Calculated properties

Formula; Symmetry; Method; Result; experimental value
ZnBeBr7Cl; C2/c; r²SCAN+rVV10; "D_calc 3.64 g cm⁻³; E_hull (compound itself excluded from the hull) 30 meV/atom; cohesive energy (E_coh) 2.41 eV/atom"; -
layered LCO; R-3m; r²SCAN+U, from the elastic constants; "polycrystalline P-wave velocity V_P 7.72 km s⁻¹; v_t (polycrystal) 4.54 km s⁻¹; θ_D from the elastic constants C_ij 735 K"; longitudinal speed of sound 6.961 km/s (polycrystal, 95% dense, ultrasonic pulse-echo), transverse speed of sound 4.088 km/s (polycrystal, 95% dense, ultrasonic pulse-echo)